Calculated properties

We ran DFT (r2SCAN) on monoclinic Mo2HfO8 [C2/c, monoclinic] (+3% strain applied along the [100] axis) and found that its calculated smallest direct gap is 3.370 eV.
When HfS3 [P21/m, monoclinic] (uniaxially strained by +4.5% along [010], zero transverse strain) is calculated with HSE06+D3, the calculated smallest direct gap is 2.171 eV, the energy relative to the unstrained cell is 19.02 meV/atom and the uniaxial stress, positive in tension is 6.491 GPa. Experimentally, HfS3 (monoclinic ZrSe3-type, P21/m) has a smallest direct gap of 2.3 eV (nanostructure, UV-vis-NIR absorption).
We ran DFT (PBEsol) on MnCo3 [Pm-3m] and found that its volume is 10.1 Å³ per atom.
We ran r²SCAN+rVV10 on SnNi3 [P63/mmc, hexagonal] and found that its calculated band gap is 0.00 eV. In the lab, SnNi3 (P63/mmc) shows a band gap of 0 eV (metallic, no gap).
When Al3CuRhPt [I4/mmm, tetragonal] is calculated with DFT (PBEsol) (remark: doubtful: the cell and its end members may not have kept one structure), the energy of mixing from Rh2CuAl3 and Pt2CuAl3 in the P4/mmm structure is 9.242 meV/atom.
We ran DFT (r2SCAN) on Sr2Ag2S2Se [C2/m] and found that its highest zone-centre vibration of the computed cell is 251.2 cm⁻¹.
We ran DFT (r2SCAN) on TaCuAg2Te4 [P-42m, tetragonal] (at p = 3 GPa) and found that its lowest optical phonon at the zone centre (negative if imaginary) is 36.21 cm⁻¹, its mean electronic relative permittivity is 8.107 and its long-wavelength refractive index (mean over directions) is 2.847.
When AlZn2Nb [P4/mmm, tetragonal] is calculated with PBEsol+DMFT, the largest lasting moment of a d shell in the paramagnet is 0.018 μB, the largest instantaneous moment of a d shell is 1.718 μB and the mass enhancement of the quasiparticles is 1.083.
When MoCr2Nb2Ta [Cmmm, orthorhombic] (-1.2% (010) biaxial strain) is calculated with CHGNet 0.3.0 (machine-learned potential), the lowest optical phonon at the zone centre (negative if imaginary) is 29.55 cm⁻¹.
We ran DD-PBE0 on Sc4ZnP4S [R3m, rhombohedral] and found that its calculated smallest direct gap is 2.159 eV.
We ran DFT (r2SCAN) on Cu3Sc [Fm-3m, cubic] and found that its density of states within about 0.2 eV of the Fermi level is 0.592 states/eV per atom and its mean Fermi velocity is 5.490 10⁵ m/s.
When B2 MnNi (uniaxially strained by +1.6% along [110], zero transverse strain) is calculated with r²SCAN-L, the net moment is 2.26 μB per atom.
We ran DFT (r2SCAN) on YTi3 [P63/mmc] and found that its density is 4.651 g/cm³, its mean distance to the nearest neighbour is 2.940 Å, its lattice constant a is 6.323 Å, its lattice constant c is 4.795 Å and its mean distance from the Ti site to its 12 nearest neighbours is 3.073 Å.
We ran r²SCAN+D3(BJ)-ATM on Pd2Y2O5 [P42/m, tetragonal] and found that its mean electronic relative permittivity is 6.511 and its long-wavelength refractive index (mean over directions) is 2.552.
When Al3La [Pm-3m, cubic] is calculated with DFT (PBEsol), the Drude plasma energy (mean over directions) is 5.535 eV, the resistivity times mean free path, ρλ (mean over directions) is 13.43 10⁻¹⁶ Ω m² and the energy relative to the P63/mmc structure is 133.2 meV/atom.
When MgAs2O6 [P-31m, trigonal] is calculated with PET-OMAD-S (machine-learned potential), the lowest optical phonon at the zone centre (negative if imaginary) is 186.3 cm⁻¹, the mean lattice thermal conductivity at 300 K is 15.47 W/(m K), the lattice thermal conductivity across the c axis at 300 K is 19.53 W/(m K), the lattice thermal conductivity along the c axis at 300 K is 7.368 W/(m K) and the mean lattice thermal conductivity at 300 K with a single isotope of each element is 15.60 W/(m K).
When Mg2GeO4 [Imma] is calculated with r²SCAN+D3(BJ), the static permittivity is 8.0.
We ran TPSSh on PbHfO3 [P21/m] and found that its calculated smallest direct gap is 3.592 eV. As measured, PbHfO3 (perovskite, Pbam) has a band gap of 3.4 eV (optical measurement).
We ran evGW@r²SCAN on pyrophyllite dehydroxylate (Al2Si4O11) and found that its calculated band gap is 8.39 eV.
We ran DFT (r2SCAN) on Ag3Ru3W2 [Amm2, orthorhombic] and found that its resistivity at 300 K is 73.4 μΩ cm.
When InZrPd2 [P4/mmm] is calculated with DFT (PBEsol), the energy of formation is -0.62 eV per atom.
We ran mTASK on SrO [P63/mmc] and found that its calculated band gap is 5.33 eV. Experimentally, SrO (Fm-3m) has a band gap of 5.7 eV.
We ran DFT (r2SCAN) on NiV5 [Cmmm, orthorhombic] (at p = 6 GPa) and found that its lattice constant a is 2.970 Å, its lattice constant b is 12.05 Å, its lattice constant c is 4.141 Å, its density is 7.020 g/cm³, its mean distance to the nearest neighbour is 2.483 Å and its shortest distance from Ni to its first shell of neighbours is 2.483 Å.
When Ga5PSb4 [R3m] is calculated with PET-OMat-S (machine-learned potential), the shear modulus (Hill average) is 29.48 GPa, the Young's modulus (Hill average) is 73.38 GPa, the elastic constant C11 is 90.92 GPa, the elastic constant C12 is 28.76 GPa, the elastic constant C13 is 22.43 GPa and the elastic constant C33 is 101.5 GPa.